compound  symmetry  theory  result  observed
Cd2Sb3I  C2/c  r²SCAN+rVV10  theoretical band gap 1.14 eV  -
forsterite (Mg2SiO4)  -  r2SCAN  volume 10.3 Å³/atom  volume = 10.34 Å³/atom (diffraction)